Simulation summary

* monoclinic SnSe (stannous selenide) in P2<sub>1</sub>/m, ultrathin sheet, 1 layer: EV93 (remark: doubtful: the cells may differ in a second way, such as a distortion that only some of them made, so their differences needn't come from the stated change) calculated smallest valence-to-conduction band gap at the same k-point 1.190 eV [measured: bulk SnSe (orthorhombic layered Pmcn, Pnma): smallest direct gap 1.05 eV (300 K, polarised white-light reflection/transmission)]
* Ta2W2S3Se5 in Pm, neutral W vacancy (next to 1 S and 5 Se), 24-atom cell, from the pure elements: HSE06+D3(BJ) (remark: doubtful: it includes the strain energy of another functional's geometry) formation energy 5.42 eV
* CaCrMoO6 in Cm, #8: PBEsol average volume per atom 14.7 Å^3/atom
* intermetallic Pd<sub>2</sub>AuBi, (110)-oriented film, about 9 Å thick: MS-PBEl work function Φ 4.51 eV
* GeS2 in Fdd2, (010) surface, 9.4 Å film: HSE06 calculated smallest valence-to-conduction band gap at the same k-point 2.709 eV
* tetragonal CsPbCl<sub>2</sub>Br in P4/mbm, (100) slab, 7.7 Å film: HSE06 calculated energy gap 3.63 eV [measured: bulk CsPbCl2Br (alloy, Pnma): band gap 2.88 eV]
* YScCSe in P-3m1, Si substituting for C (next to 6 Sc), 1 in 8: PBEsol D(E) averaged from about 0.4 eV below to about 0.4 eV above E<sub>F</sub> 0.179 states/eV per atom
* triclinic cadmium mercury sulfide (Cd<sub>2</sub>HgS<sub>3</sub>) in P1: HSE06 calculated largest gap near E<sub>F</sub> 1.485 eV, calculated E<sub>LUMO</sub> − E<sub>HOMO</sub> 1.485 eV
* hexagonal intermetallic Sc<sub>3</sub>Zr in P-6m2, (11-20) slab, 9.8 Å film: TM work function Φ 3.22 eV
* LiBH4 in Ama2: PBEsol a 6.181 Å, b lattice parameter 5.612 Å, c-axis length 5.564 Å
* Tl2ReCl2Br4 in C2/m: HSE06 (remark: not the ground state) calculated energy gap 2.34 eV
* ScAu3 in Pmmn, (001) surface, 14.9 Å film: LDA (VWN) (remark: doubtful: it includes the strain energy of another functional's geometry) surface energy per unit area 1.41 J/m²
* rhombohedral barium lanthanum yttrium oxide (Ba<sub>3</sub>La<sub>2</sub>Y<sub>2</sub>O<sub>9</sub>) in R3: SevenNet-l3i5 (machine-learned potential) bulk modulus B<sub>0</sub> 91 GPa
* V4Fe5Al in P4/mmm, (110) surface, 8.0 Å film: r2SCAN (remark: doubtful) average nearest-neighbour interatomic distance 2.459 Å, slab thickness between the outermost nuclei 6.673 Å, minimum atomic pair distance r<sub>min</sub> 2.414 Å
* hexagonal titanium selenide (Ti<sub>3</sub>Se<sub>4</sub>) in P6<sub>3</sub>/m: PBEsol+DMFT highest long-lived on-site d-electron moment in the paramagnetic (PM) phase 0.199 μB, maximum instantaneous local moment of a d shell 1.601 μB
* cubic intermetallic Cr<sub>2</sub>Al<sub>3</sub> in P4<sub>1</sub>32, (001) slab, 9.7 Å film: SevenNet-0 (machine-learned potential) surface energy per unit area 1.65 J/m²
* monoclinic zirconium iron antimonide (Zr<sub>10</sub>FeSb<sub>5</sub>) in C2, neutral V<sub>Zr</sub> center (15-fold site), 32-atom cell: PBEsol+DMFT highest long-lived on-site d-electron moment in the paramagnetic (PM) phase 1.330 μB, maximum instantaneous local moment of a d shell 2.181 μB
* cubic lanthanum iron fluoride (LaFeF<sub>6</sub>) in Fm-3m, (001) slab, 12.8 Å film: MACE-MPA-0 (machine-learned potential) surface energy per unit area 0.64 J/m²
* rhombohedral GaAl<sub>6</sub>N<sub>3</sub>P<sub>4</sub> in R3m, neutral V<sub>Al</sub> center (site 5 of 6), 42-atom cell: SCAN+rVV10 (remark: doubtful) M<sub>tot</sub> per cell 0.359 μB, maximum site-projected spin moment 0.043 μB
* tetragonal mercury zinc selenide (Hg<sub>3</sub>ZnSe<sub>4</sub>) in I-42m, (100) slab, 6.0 Å film: r2SCAN EA 4.68 eV
* Sn4SeTe3 in P2/c: MACE-MPA-0 (machine-learned potential) average volume per atom 31.5 Å^3/atom
* Ba6Ni5O15 in R32: PBEsol heat of formation -1.84 eV per atom
* cubic intermetallic Sr<sub>2</sub>Ca<sub>6</sub>Ir in Fm-3m, (111) slab, 13.0 Å film: PBEsol (remark: doubtful) D(E) averaged from about 0.2 eV below to about 0.2 eV above E<sub>F</sub> 0.846 states/eV per atom
* orthorhombic Li<sub>4</sub>CuNBr<sub>2</sub> in Immm, (100) slab, 3.6 Å film: HISS+SOC ionisation energy 5.63 eV